{"formula": "CrICl", "sg": "Pmmn", "xc": "r2SCAN+rVV10", "volume [A^3/atom]": 29.1}
{"formula": "monoclinic Sr4Nb5O15", "sg": "C2/m", "xc": "DFT-r2SCAN", "elongation of the equilibrium crystal habit": 1.03, "equilibrium crystal shape (ECS) flatness": 1.05, "fraction of the Wulff shape covered by the predominant {hkl} family [%]": 35, "area-weighted mean surface energy from the Wulff construction [J/m²]": 1.28, "nanoparticle formation energy (size 5 nm) [eV atom⁻¹]": -2.986, "sphericity of the Wulff shape": 0.92}
{"formula": "cubic Mg6B14O25(PO4)Cl", "sg": "F23", "xc": "DFT-r2SCAN", "volume [A^3/atom]": 9.0}
{"formula": "orthorhombic Ni6IrZn3Ga2", "sg": "Pmmm", "xc": "DFT-r2SCAN", "volume [A^3/atom]": 11.8}
{"formula": "Zr3C2Te", "sg": "R3m", "xc": "DFT-r2SCAN", "theoretical band gap [eV]": 0.00}
{"formula": "antiferroelectric orthorhombic lead hafnium oxide", "xc": "DFT-r2SCAN", "volume [A^3/atom]": 14.1, "lab value": "volume = 13.97 Å³/atom (diffraction)"}
{"formula": "orthorhombic Sr7PbCu24O32", "sg": "Pmmm", "xc": "r2SCAN+U", "total magnetic moment per atom [Bohr magnetons per atom]": 0.00}
{"formula": "Y4CuV3O16", "sg": "C222", "xc": "r2SCAN+U", "ρ [g/cm3]": 4.27, "signed distance to the hull of all other phases (positive above) [meV per atom]": 127, "D(E_F) [per eV per atom]": 0.12}
{"formula": "monoclinic Hf2N2Te", "sg": "P2_1/m", "xc": "DFT-r2SCAN", "rigidity modulus [GPa]": 32, "E-modulus [GPa]": 86}
{"formula": "orthorhombic Ca8Ga12O25(O2)", "sg": "Cmm2", "case": "(010) facet", "xc": "DFT-r2SCAN", "E_surf [J/m²]": 1.21}
{"formula": "TaTe2", "sg": "C2/c", "xc": "r2SCAN+D4", "interlayer slip barrier per unit area [meV/Å²]": 0.40, "sliding barrier ΔE_slide (larger value if there are two inequivalent gaps) [meV/Å²]": 0.40}
{"formula": "Nb2TeSe3I4", "sg": "Cm", "xc": "r2SCAN+rVV10", "B_0 [GPa]": 22}